First-principles data

According to r2SCAN meta-GGA, Sc4Co4Ge7 (space group I4/mmm, No. 139) has a bulk modulus B of 124 GPa.
According to r2SCAN meta-GGA, MgCdSe2 (space group P-4m2, No. 115) has a bulk modulus B of 50 GPa.
According to r2SCAN meta-GGA, Ta2C (space group P-31m, No. 162) has a bulk modulus B of 283 GPa.
According to r2SCAN meta-GGA, VMo4Si3 (space group I4/mcm, No. 140) has a bulk modulus B of 250 GPa.
At the r2SCAN meta-GGA level, FeSb3 (space group Im-3, No. 204) shows a bulk modulus B of 72 GPa. Experimentally, it has a bulk modulus of 86 GPa (skutterudite (CoAs3 type), powder, high-pressure XRD).
At the r2SCAN meta-GGA level, Th3SnC (space group Cmcm, No. 63) shows a bulk modulus B of 85 GPa.
According to r2SCAN meta-GGA, Sr2Rh6P5 (space group I4/mmm) has a bulk modulus B of 109 GPa.
According to r2SCAN meta-GGA, ScAl7N8 (space group Cm, No. 8) has a bulk modulus B of 199 GPa.
According to r2SCAN meta-GGA, Ti4C3 (space group C2/m, No. 12) has a bulk modulus B of 202 GPa.
According to r2SCAN meta-GGA, Ag3Au4 (space group Immm, No. 71) has a bulk modulus B of 131 GPa.
According to r2SCAN meta-GGA, Hf2Ni3As3 (space group Pnma, No. 62) has a bulk modulus B of 164 GPa.
At the r2SCAN+U level, Rb3CuO2 (space group P4_12_12, No. 92) shows a bulk modulus B of 25 GPa.
According to r2SCAN+rVV10, Ni6SbTe2 (space group I4mm, No. 107) has a bulk modulus B of 127 GPa.
According to r2SCAN meta-GGA, GaAlTe3 (space group Cc) has a bulk modulus B of 26 GPa.
According to r2SCAN meta-GGA, Sc4Co3Ru (space group P4/mmm, No. 123) has a bulk modulus B of 106 GPa.
At the r2SCAN+rVV10 level, Y3Au4Zn2 (space group Amm2, No. 38) shows a bulk modulus B of 103 GPa.
According to r2SCAN+U, HfV2O6 (space group Pmn2_1, No. 31) has a bulk modulus B of 223 GPa.
According to r2SCAN meta-GGA, NbNi2B2 (space group C2/m, No. 12) has a bulk modulus B of 240 GPa.
According to r2SCAN meta-GGA, Th2C2As (space group C2/m, No. 12) has a bulk modulus B of 114 GPa.
At the r2SCAN meta-GGA level, CuBTeSe (space group Cc) shows a bulk modulus B of 85 GPa.
At the r2SCAN+rVV10 level, SrCu3Se3 (space group R-3) shows a bulk modulus B of 56 GPa.
According to r2SCAN meta-GGA, wurtsalt ZnZrN2 has a bulk modulus B of 193 GPa.
At the r2SCAN meta-GGA level, Ta5Ga3B (space group P6_3/mcm, No. 193) shows a bulk modulus B of 207 GPa.
At the r2SCAN meta-GGA level, PtAu3 (space group R-3m, No. 166) shows a bulk modulus B of 181 GPa.